First-principles data

Task: estimate the r2SCAN result for tetragonal V3Ta2NbC6 (#99).
Answer: atomic volume 10 Å3/atom

Task: estimate the LDA result for ceria (CeO2) (Fm-3m).
Answer: atomic volume 13 Å3/atom
When CeO2 (Fm-3m) is measured, the volume is 13.19 Å³/atom (295 K, diffraction).

Task: estimate the optPBE-vdW result for rhombohedral CaCdRuZn3 (#160) (remark: doubtful: the cell and its end members may not have kept one structure).
Answer: ΔE_mix vs. R-3m Ca2RuZn3 and R-3m Cd2RuZn3 -80.73 meV atom⁻¹

Task: estimate the PET-OMat-S (machine-learned potential) result for HgGa4Sb4Te (R3m) (+2% uniaxial strain along [11-20]).
Answer: min. optical phonon freq. at Γ (imag. as negative) 20.61 cm-1

Q: What does PBEsol give for orthorhombic SrCaNb2B8 (#71)?
A: The θD from elastic constants is 871.8 K.

Q: What does r2SCAN give for orthorhombic LaScPt2 (#38) (constrained to the LaYPt2 lattice) (remark: without LO-TO splitting)?
A: The maximum zone-center phonon frequency (no LO-TO splitting) is 152 cm-1.

Q: What does r²SCAN-L give for hexagonal WHf3S8 (#187) (remark: doubtful: it includes the strain energy of another functional's geometry)?
A: The E_form is -1.3 eV per atom.

Task: estimate the r2SCAN result for tetragonal CuHg2GaTe4 (#82).
Answer: density 6.972 g/cm³, average nearest-neighbour interatomic distance 2.650 Å, lattice parameter a 6.326 Å, unit-cell edge length c 12.44 Å and ⟨dNN⟩ (Te site, 4-fold coordination) 2.729 Å

Task: estimate the PBEsol result for Na2AgAsS4 (I-4).
Answer: atomic volume 23 Å3/atom

Q: What does SevenNet-l3i5 (machine-learned potential) give for tetragonal YNi2Ga4 (#139)?
A: The E_form is -0.4 eV per atom.

Q: What does rev-vdW-DF2 give for VRu2 (Immm) (+1.6% biaxial strain in the (100) plane, other dimensions held)?
A: The N(E) within ~0.2 eV of EF is 1.426 states/eV per atom and the average band velocity magnitude at EF is 3.186 10⁵ m/s.

Q: What does HSEsol give for InNiSb (F-43m)?
A: The N(E) within ~0.4 eV of EF is 0.319 states/eV per atom.

Task: estimate the r²SCAN+D3(BJ)-ATM result for monoclinic ordered HfS1.5Se0.5 (#6) (-1.5% equibiaxial strain in (100)).
Answer: atomic volume 23 Å3/atom

Q: What does r2SCAN give for orthorhombic LaRh2Pt3 (#65)?
A: The electrical resistivity at 300 K is 21 μΩ·cm.

Task: estimate the DD-RSH-CAM result for chalcopyrite CdSnP2 (#122) (sheared by +4.5% between the [001] and [100] axes).
Answer: theoretical E_gap 1.0 eV
Experiment gives unstrained CdSnP2 (chalcopyrite, I-42d) a band gap of 1.17 eV (298 K, direct).

Q: What does r2SCAN give for trigonal MgZn2S2Se (#156) (constrained to the CdZn2S2Se lattice)?
A: The average nearest-neighbour interatomic distance is 2.414 Å and the ⟨dNN⟩ (Mg site, 4-fold coordination) is 2.463 Å.

Q: What does PBEsol give for tetragonal Pd5InSb (#123)?
A: The E_form is -0.5 eV per atom.

Q: What does PBEsol give for trigonal Cs3Bi2Br9 (-1.5% equibiaxial strain in (0001)) (remark: without LO-TO splitting)?
A: The maximum zone-center phonon frequency (no LO-TO splitting) is 190 cm-1.
In experiments on unstrained Cs3Bi2Br9 (trigonal (I), P-3m1), the highest zone-centre phonon is 192 cm⁻¹ (powder, 300 K, Raman).

Task: estimate the r2SCAN result for trigonal SrRh2Sb2 (#154).
Answer: density 7.253 g/cm³, average nearest-neighbour interatomic distance 2.703 Å, lattice parameter a 7.463 Å, unit-cell edge length c 7.646 Å and ⟨dNN⟩ (Sb site, 4-fold coordination) 2.571 Å

Q: What does r2SCAN give for L12 FePd3 (at 5 GPa)?
A: The N(E) within ~0.2 eV of EF is 0.560 states/eV per atom, the average band velocity magnitude at EF is 4.099 10⁵ m/s, the spin polarization around the Fermi energy is -44.55 % and the maximum spin magnetic moment on a single atom is 3.554 Bohr magnetons.
When FePd3 (ordered AuCu3 type, Pm-3m) at ambient pressure is measured, the ordered moment is 2.73 μB (for Fe).

Task: estimate the HSEsol result for cubic Sc6Zn2CO (#225).
Answer: atomic volume 17 Å3/atom

Task: estimate the SCAN result for orthorhombic TiIrRhPt (#47) (remark: doubtful: it includes the strain energy of another functional's geometry).
Answer: E_form -0.9 eV per atom

Q: What does PBEsol give for tetragonal NiRh2Ga3 (#123)?
A: The basal-plane resistivity scaling figure of merit (ρ0λ) is 10.93 10⁻¹⁶ Ω m², the Poisson's ratio (Hill) is 0.376, the longitudinal sound velocity vl (polycrystalline) is 5.144 km s⁻¹, the polycrystalline shear wave velocity is 2.295 km s⁻¹ and the θD from elastic constants is 328.4 K.

Task: estimate the PBEsol result for cubic TaNbMoNi (#216).
Answer: min. optical phonon freq. at Γ (imag. as negative) 146.0 cm-1, λep 0.883 and electron mean free path λ (300 K) 2.175 nm

Task: estimate the HSE06 result for triclinic Cd8S2Te3Se3 (#1).
Answer: atomic volume 30 Å3/atom

Task: estimate the r2SCAN result for L12 TiPt3 (uniaxially strained by +2% along [111]).
Answer: N(E) within ~0.2 eV of EF 0.369 states/eV per atom, average band velocity magnitude at EF 2.718 10⁵ m/s, energy difference ΔE with respect to the unstrained lattice 6.677 meV atom⁻¹ and uniaxial stress (tension positive) 7.006 GPa

Q: What does r2SCAN give for tetragonal TaNiCuSi2 (#119)?
A: The min. optical phonon freq. at Γ (imag. as negative) is 139.3 cm-1.

Q: What does r2SCAN give for monoclinic In5Al2GaN8 (#8)?
A: The average distance between Al and its 4 nearest neighbours is 1.936 Å and the average distance between Ga and its 4 nearest neighbours is 1.979 Å.

Q: What does mTASK give for orthorhombic Al4P2AsSb (#25)?
A: The hole eff. mass (directional harmonic avg.) is 0.365 m0.

Q: What does HSE06 give for rhombohedral Nb4N3 (#166)?
A: The E_form is -1.0 eV per atom.

Task: estimate the r²SCAN+rVV10+SOC result for In4AlSb5 (R3m).
Answer: E_form -0.2 eV per atom

Q: What does OFR2 give for orthorhombic Nb2Pd (#69) (-1% equibiaxial strain in (100))?
A: The N(E) within ~0.2 eV of EF is 0.691 states/eV per atom, the average band velocity magnitude at EF is 5.063 10⁵ m/s, the energy difference ΔE with respect to the unstrained lattice is 1.721 meV atom⁻¹ and the average of the two in-plane principal stresses (tension taken as positive) is -1.525 GPa.